Cu3Au-type La$_{3}$In, +2% biaxial strain in the (110) plane by MACE-MPA-0 (machine-learned potential) => average volume per atom 33.6 Å³/atom; vs experimental value: unstrained La3In (Pm-3m): volume 32.88 Å³/atom (diffraction)
rhombohedral V$_{2}$MnCoAs$_{2}$ [R3m, No. 160] by GGA-PBE => average volume per atom 14.1 Å³/atom
rhombohedral elemental antimony by GGA-PBE => average volume per atom 31.9 Å³/atom; vs experimental value: volume 30.14 Å³/atom (diffraction)
orthorhombic InTaSe$_{4}$ [Cmmm, No. 65] by GGA-PBE => average volume per atom 26.8 Å³/atom
Mo3WSe8 [Pmm2], +0.75% biaxial strain in the (010) plane by GFN1-xTB (tight binding) => average volume per atom 20.0 Å³/atom
orthorhombic HfZr$_{3}$O$_{8}$ [Pmm2, No. 25] by PET-MAD-S 1.6+D3(BJ) (machine-learned potential) => average volume per atom 11.1 Å³/atom
orthorhombic PbSn$_{3}$O$_{8}$ [Cmmm, No. 65] by MACE-MPA-0 (machine-learned potential) => average volume per atom 13.1 Å³/atom
orthorhombic Ta$_{2}$SiGe [Pmm2, No. 25], +1.5% uniaxial strain along [010] by GGA-PBEsol => average volume per atom 16.1 Å³/atom
tetragonal TiTaNbC$_{3}$ [I4mm, No. 107], +0.8% biaxial strain in the (001) plane by r²SCAN => average volume per atom 11.0 Å³/atom
PdSeS [P21/c] by rev-vdW-DF2 => average volume per atom 20.2 Å³/atom
chalcopyrite CGSe by PET-OMAD-S (machine-learned potential) => average volume per atom 21.5 Å³/atom; vs experimental value: volume 21.76 Å³/atom (293 K, diffraction)
monoclinic MgZn$_{3}$O$_{4}$ [Pm, No. 6], -0.75% biaxial strain in the (010) plane by rigid-ion Morse (force field) => average volume per atom 11.7 Å³/atom
monoclinic CdZnO$_{2}$ [Cm, No. 8], started as Cm (form 1) by r²SCAN => average volume per atom 14.0 Å³/atom
monoclinic Bi$_{2}$V$_{4}$O$_{11}$ [C2/m, No. 12] by PBE+U => average volume per atom 12.3 Å³/atom
trigonal LiCuIBr [P3m1, No. 156] by PBE+U+SOC => average volume per atom 27.8 Å³/atom
InCuO [Cmme] by GGA-PBEsol => average volume per atom 17.1 Å³/atom
rhombohedral BePbSSe [R3m, No. 160] by GGA-PBEsol => average volume per atom 24.2 Å³/atom
cubic BeCo$_{2}$Si [Fm$\bar{3}$m, No. 225] by GGA-PBE => average volume per atom 9.7 Å³/atom
tetragonal platinous oxide [P4$_{2}$/mmc, No. 131] by r²SCAN => average volume per atom 12.9 Å³/atom; vs experimental value: volume 12.34 Å³/atom (diffraction)
Fe2Co3Ni3 [P4mm], +4.5% biaxial strain in the (110) plane by GGA-PBEsol => average volume per atom 11.2 Å³/atom
InGa3Se4 [P3m1], -0.5% biaxial strain in the (0001) plane by SevenNet-l3i5+D3(BJ) (machine-learned potential) => average volume per atom 25.5 Å³/atom
rock-salt ScN [Fm-3m] by DFT-LDA => average volume per atom 10.9 Å³/atom; vs experimental value: volume 11.46 Å³/atom (diffraction)
monoclinic ruthenium tetraoxide [C2/c, No. 15], +1.5% biaxial strain in the (100) plane by rev-vdW-DF2 => average volume per atom 15.6 Å³/atom
monoclinic LiPS$_{3}$ [C2/m, No. 12], +1% uniaxial strain along [010] by GGA-PBE => average volume per atom 22.1 Å³/atom; vs experimental value: unstrained LiPS3 (C2/m): volume 20.67 Å³/atom (diffraction)
B2 MnNi [Pm$\bar{3}$m, No. 221] by DFT-LDA => average volume per atom 11.3 Å³/atom; vs experimental value: volume 13.23 Å³/atom (diffraction)
trigonal InAlSb$_{2}$ [P3m1, No. 156] by GGA-PBEsol => average volume per atom 31.9 Å³/atom
tetragonal HfZr$_{2}$TiO$_{8}$ [P$\bar{4}$m2, No. 115] by GGA-PBE => average volume per atom 11.1 Å³/atom
tetragonal zirconium(IV) oxide [P4$_{2}$/nmc, No. 137] by RPBE => average volume per atom 11.8 Å³/atom; vs experimental value: volume 11.13 Å³/atom (diffraction)
trigonal InAl$_{5}$N$_{6}$ [P3m1, No. 156] by PET-OMAD-S (machine-learned potential) => average volume per atom 11.3 Å³/atom
cubic caesium chloride [Pm$\bar{3}$m, No. 221] by DFT-LDA => average volume per atom 31.4 Å³/atom; vs experimental value: volume 35.04 Å³/atom (diffraction)
tetragonal Al$_{5}$P$_{4}$As [I$\bar{4}$, No. 82], -1% biaxial strain in the (001) plane by GFN1-xTB (tight binding) => average volume per atom 21.2 Å³/atom
trigonal MnCr$_{2}$CoGe$_{2}$ [P3m1, No. 156] by GGA-PBEsol (remark: not the ground state) => average volume per atom 12.0 Å³/atom